## Ga₆ScY₂ in P6/mmm, element: Sc
PBEsol, harmonic results
lowest non-acoustic phonon frequency at Γ using the PBEsol functional (negative values denote imaginary modes): 19 cm-1
highest zone-centre vibrational frequency in PBEsol neglecting LO–TO splitting: 290 cm-1
min ωph(q) over cell-doubling q (PBEsol, < 0 if imaginary): 32 cm-1
most negative phonon frequency (PBEsol, 0 if no imaginary modes): 0 cm-1
maximum phonon frequency (PBEsol): 291 cm-1
centroid of the PBEsol phonon density of states: 149 cm-1

## CuRh₂Sb in I4/mmm, element: Sb
PBEsol, harmonic results
lowest non-acoustic phonon frequency at Γ using the PBEsol functional (negative values denote imaginary modes): 115 cm-1
highest zone-centre vibrational frequency in PBEsol neglecting LO–TO splitting: 217 cm-1
min ωph(q) over cell-doubling q (PBEsol, < 0 if imaginary): -41 cm-1
most negative phonon frequency (PBEsol, 0 if no imaginary modes): -41 cm-1
maximum phonon frequency (PBEsol): 236 cm-1

## SY₂ in P4/nmm
PBEsol, harmonic results
lowest non-acoustic phonon frequency at Γ using the PBEsol functional (negative values denote imaginary modes): 75 cm-1
highest zone-centre vibrational frequency in PBEsol neglecting LO–TO splitting: 314 cm-1
min ωph(q) over cell-doubling q (PBEsol, < 0 if imaginary): 44 cm-1
most negative phonon frequency (PBEsol, 0 if no imaginary modes): 0 cm-1
maximum phonon frequency (PBEsol): 317 cm-1
centroid of the PBEsol phonon density of states: 174 cm-1

## Li₂SiZn in F-43m, element: Zn
PBEsol, harmonic results
lowest non-acoustic phonon frequency at Γ using the PBEsol functional (negative values denote imaginary modes): 225 cm-1
highest zone-centre vibrational frequency in PBEsol neglecting LO–TO splitting: 406 cm-1
min ωph(q) over cell-doubling q (PBEsol, < 0 if imaginary): 81 cm-1
most negative phonon frequency (PBEsol, 0 if no imaginary modes): 0 cm-1
maximum phonon frequency (PBEsol): 456 cm-1
centroid of the PBEsol phonon density of states: 264 cm-1

## Ba₂CaCl₆ in Immm
PBEsol, harmonic results
lowest non-acoustic phonon frequency at Γ using the PBEsol functional (negative values denote imaginary modes): 61 cm-1
highest zone-centre vibrational frequency in PBEsol neglecting LO–TO splitting: 201 cm-1
min ωph(q) over cell-doubling q (PBEsol, < 0 if imaginary): 28 cm-1
most negative phonon frequency (PBEsol, 0 if no imaginary modes): 0 cm-1
maximum phonon frequency (PBEsol): 235 cm-1
centroid of the PBEsol phonon density of states: 128 cm-1

## NbSnTi in Pnma, element: Sn
PBEsol, harmonic results
lowest non-acoustic phonon frequency at Γ using the PBEsol functional (negative values denote imaginary modes): 86 cm-1
highest zone-centre vibrational frequency in PBEsol neglecting LO–TO splitting: 257 cm-1
min ωph(q) over cell-doubling q (PBEsol, < 0 if imaginary): 53 cm-1
most negative phonon frequency (PBEsol, 0 if no imaginary modes): 0 cm-1
maximum phonon frequency (PBEsol): 273 cm-1
centroid of the PBEsol phonon density of states: 180 cm-1

## β-Li₂O₃Ti in C2/c
PBEsol, harmonic results
lowest non-acoustic phonon frequency at Γ using the PBEsol functional (negative values denote imaginary modes): 71 cm-1
highest zone-centre vibrational frequency in PBEsol neglecting LO–TO splitting: 714 cm-1
min ωph(q) over cell-doubling q (PBEsol, < 0 if imaginary): 63 cm-1
most negative phonon frequency (PBEsol, 0 if no imaginary modes): 0 cm-1
maximum phonon frequency (PBEsol): 751 cm-1
centroid of the PBEsol phonon density of states: 380 cm-1

## LiNa₂Pd₃ in R-3m
PBEsol, harmonic results
lowest non-acoustic phonon frequency at Γ using the PBEsol functional (negative values denote imaginary modes): 79 cm-1
highest zone-centre vibrational frequency in PBEsol neglecting LO–TO splitting: 423 cm-1
min ωph(q) over cell-doubling q (PBEsol, < 0 if imaginary): 49 cm-1
most negative phonon frequency (PBEsol, 0 if no imaginary modes): 0 cm-1
maximum phonon frequency (PBEsol): 429 cm-1
centroid of the PBEsol phonon density of states: 170 cm-1

## GaN₄SbZn₂ in I-4, element: Sb
PBEsol, harmonic results
lowest non-acoustic phonon frequency at Γ using the PBEsol functional (negative values denote imaginary modes): 150 cm-1
highest zone-centre vibrational frequency in PBEsol neglecting LO–TO splitting: 674 cm-1
min ωph(q) over cell-doubling q (PBEsol, < 0 if imaginary): 99 cm-1
most negative phonon frequency (PBEsol, 0 if no imaginary modes): 0 cm-1
maximum phonon frequency (PBEsol): 707 cm-1
centroid of the PBEsol phonon density of states: 370 cm-1

## AgBiS₂ in R-3m, element: Ag
PBEsol, harmonic results
lowest non-acoustic phonon frequency at Γ using the PBEsol functional (negative values denote imaginary modes): 69 cm-1
highest zone-centre vibrational frequency in PBEsol neglecting LO–TO splitting: 250 cm-1
min ωph(q) over cell-doubling q (PBEsol, < 0 if imaginary): -30 cm-1
most negative phonon frequency (PBEsol, 0 if no imaginary modes): -30 cm-1
maximum phonon frequency (PBEsol): 250 cm-1

## PbZrO3 in R3c
PBEsol, harmonic results
lowest non-acoustic phonon frequency at Γ using the PBEsol functional (negative values denote imaginary modes): 57 cm-1
highest zone-centre vibrational frequency in PBEsol neglecting LO–TO splitting: 771 cm-1
min ωph(q) over cell-doubling q (PBEsol, < 0 if imaginary): 41 cm-1
most negative phonon frequency (PBEsol, 0 if no imaginary modes): 0 cm-1
maximum phonon frequency (PBEsol): 771 cm-1
centroid of the PBEsol phonon density of states: 269 cm-1

## Ge₂Rh₂Sr in I4/mmm, element: Ge
PBEsol, harmonic results
lowest non-acoustic phonon frequency at Γ using the PBEsol functional (negative values denote imaginary modes): 125 cm-1
highest zone-centre vibrational frequency in PBEsol neglecting LO–TO splitting: 263 cm-1
min ωph(q) over cell-doubling q (PBEsol, < 0 if imaginary): 70 cm-1
most negative phonon frequency (PBEsol, 0 if no imaginary modes): 0 cm-1
maximum phonon frequency (PBEsol): 263 cm-1
centroid of the PBEsol phonon density of states: 166 cm-1

## LiSn3 in F-43m, element: Li
PBEsol, harmonic results
lowest non-acoustic phonon frequency at Γ using the PBEsol functional (negative values denote imaginary modes): 27 cm-1
highest zone-centre vibrational frequency in PBEsol neglecting LO–TO splitting: 432 cm-1
min ωph(q) over cell-doubling q (PBEsol, < 0 if imaginary): 26 cm-1
most negative phonon frequency (PBEsol, 0 if no imaginary modes): 0 cm-1
maximum phonon frequency (PBEsol): 435 cm-1
centroid of the PBEsol phonon density of states: 141 cm-1

## H₃IrYb in Pm-3m, element: Ir
PBEsol, harmonic results
lowest non-acoustic phonon frequency at Γ using the PBEsol functional (negative values denote imaginary modes): 85 cm-1
highest zone-centre vibrational frequency in PBEsol neglecting LO–TO splitting: 1216 cm-1
min ωph(q) over cell-doubling q (PBEsol, < 0 if imaginary): 55 cm-1
most negative phonon frequency (PBEsol, 0 if no imaginary modes): 0 cm-1
maximum phonon frequency (PBEsol): 1524 cm-1
centroid of the PBEsol phonon density of states: 561 cm-1

## chalcopyrite AlCuTe₂, element: Te
PBEsol, harmonic results
lowest non-acoustic phonon frequency at Γ using the PBEsol functional (negative values denote imaginary modes): 57 cm-1
highest zone-centre vibrational frequency in PBEsol neglecting LO–TO splitting: 315 cm-1
min ωph(q) over cell-doubling q (PBEsol, < 0 if imaginary): 42 cm-1
most negative phonon frequency (PBEsol, 0 if no imaginary modes): 0 cm-1
maximum phonon frequency (PBEsol): 330 cm-1
centroid of the PBEsol phonon density of states: 159 cm-1

## double perovskite MgO₆Pb₂Te in R-3, element: Te
PBEsol, harmonic results
lowest non-acoustic phonon frequency at Γ using the PBEsol functional (negative values denote imaginary modes): -13 cm-1
highest zone-centre vibrational frequency in PBEsol neglecting LO–TO splitting: 722 cm-1
min ωph(q) over cell-doubling q (PBEsol, < 0 if imaginary): 15 cm-1
most negative phonon frequency (PBEsol, 0 if no imaginary modes): -22 cm-1
maximum phonon frequency (PBEsol): 723 cm-1
measured: MgO6Pb2Te (Fm-3m): highest zone-centre phonon 761 cm⁻¹ (powder, Raman)